Calculated properties

In experiments on SrRuO3 (perovskite, Pnma), the ordered moment is 1.4 μB (for Ru, neutron diffraction). According to LDA, cubic SrRuO₃ (remark: not the ground state; doubtful) has a largest local magnetic moment (spin contribution) of 0.820 Bohr magnetons.
Measurements on LaS (Fm-3m) find a bulk modulus of 89 GPa. At the PW91 level, rock-salt LaS [Fm-3m] shows a K0 of 81 GPa.
At the AM05 level, Sr₂ZrNbO₆ [P4/mmm, no. 123] shows a V/N of 13.6 Å3/atom.
When YMnO3 (P63cm) is measured, the volume is 12.37 Å³/atom (180 K, diffraction). According to MACE-MPA-0 (machine-learned potential), YMnO3 [R-3c] has a V/N of 11.7 Å3/atom.
According to PBEsol, HfSn₂TiO₈ [C2/m, no. 12] has an average of the 6 shortest interatomic distances from the Sn site of 2.069 Å.
According to PBEsol, In₂Ga₅AlP₈ [P3m1, no. 156] (under uniaxial strain of +3% in the [1-100] direction) has an elastic strain energy of 6.872 meV atom⁻¹ and a uniaxial normal stress (compression negative) of 3.502 GPa.
In experiments on SiC (3C, F-43m), the smallest direct gap is 6.0 eV (298 K). At the PBE0@PBE level, 2H-SiC [P63mc] shows a theoretical smallest valence-to-conduction band gap at the same k-point of 5.699 eV.
As measured, NbN (P-6m2) has a volume of 10.44 Å³/atom (diffraction). According to SCAN, WC-type NbN [P-6m2] has a V/N of 10.8 Å3/atom.
At the rSCAN level, TiSnS2Se2 [P3m1] (remark: doubtful: it includes the strain energy of another functional's geometry) shows a ΔEf of -0.89 eV atom⁻¹.
In experiments on LaGaO3 (Pnma), the band gap is 4.4 eV. At the GW (G₀W₀@PBE) level, rhombohedral perovskite LaGaO₃ shows a theoretical band-gap energy of 4.87 eV.
At the r2SCAN level, Co4GeSi3 [R3] (-1.5% biaxial strain in the (0001) plane) shows an a of 6.160 Å, a unit-cell parameter c of 7.807 Å, a density of 7.623 g cm⁻³, an average nearest-neighbor distance of 2.294 Å, a shortest center-to-vertex distance in the Ge coordination polyhedron of 2.355 Å and a longest Ge–X distance (X = first-shell neighbor) of 2.735 Å.
At the PBEsol level, BAlP2 [P3m1] (remark: without LO-TO splitting) shows a top zone-centre optical mode of 695 cm⁻¹.
According to GFN1-xTB (tight binding), W₃NbS₈ [P-6m2, no. 187] has a mean density of states in a window of roughly ±0.4 eV centred on EF of 0.257 states/eV per atom, a GH of 27.75 GPa, an E_Hill of 72.20 GPa, an elastic stiffness constant C11 of 179.8 GPa, an elastic stiffness constant C12 of 40.66 GPa and an elastic stiffness constant C13 of 14.79 GPa.
At the PBE level, a sheet of PbCl₂ shows a theoretical band-gap energy of 3.07 eV.
According to PET-OMat-S (machine-learned potential), Co3PtPdNi [Pmm2] has a ΔEf of 0.00 eV atom⁻¹.
At the SevenNet-l3i5 (machine-learned potential) level, cubic double perovskite Sr₂CrReO₆ shows a V/N of 12.5 Å3/atom.